Task: estimate the LDA result for MoSeTe (P-3m1) (+2% biaxial strain in the (0001) plane).
Answer: calculated band gap 0.2 eV

Task: estimate the PET-OMAD-S (machine-learned potential) result for InGa2Sb3 (P3m1).
Answer: volume 31 Å³/atom

Q: What does PBE give for ZrMoO5 (Pm)?
A: The hole mass (harmonic mean over directions) is 1.870 m_e.

Q: What does PBEsol give for Mg6S2Se3Te (P3m1)?
A: The formation energy is -1.2 eV/atom.

Task: estimate the PBE result for TiGe (P63/mmc).
Answer: density 5.541 g/cm³, mean distance to the nearest neighbour 2.629 Å, lattice constant a 3.590 Å, lattice constant c 6.469 Å and mean distance from the Ti site to its 6 nearest neighbours 2.629 Å
Experimentally, TiGe (orthorhombic, Pmm2) has a density of 5.86 g/cm³.

Q: What does PBEsol give for SiGe (Pmma) (at a pressure of 1.5 GPa)?
A: The volume is 21 Å³/atom.

Q: What does r2SCAN give for HfNb2N3 (I4/mmm)?
A: The lattice constant a is 3.138 Å, the lattice constant c is 13.58 Å, the density is 10.09 g/cm³, the mean distance to the nearest neighbour is 2.182 Å, the shortest distance from N to its first shell of neighbours is 2.160 Å and the longest distance from N to its first shell of neighbours is 2.431 Å.

Task: estimate the PBE+D4 result for SrO (P4/nmm).
Answer: volume 17 Å³/atom
When SrO (Fm-3m) is measured, the volume is 14.99 Å³/atom (diffraction).

Task: estimate the PBE result for Al8P2As3Sb3 (P3m1) (-2.4% uniaxial strain along [0001]).
Answer: volume 25 Å³/atom

Q: What does PBEsol give for Mn3Ir (P63/mmc) (+4.5% uniaxial strain along [1-100])?
A: The density of states within about 0.2 eV of the Fermi level is 1.091 states/eV per atom.

Q: What does PBE+D3(BJ) give for Mo3ReS4Se4 (Pm)?
A: The volume is 18 Å³/atom.

Task: estimate the LDA result for Sn3GeSi2N8 (Imm2) (applied [001]–[010] shear of +1.12%).
Answer: hole mass (harmonic mean over directions) 0.891 m_e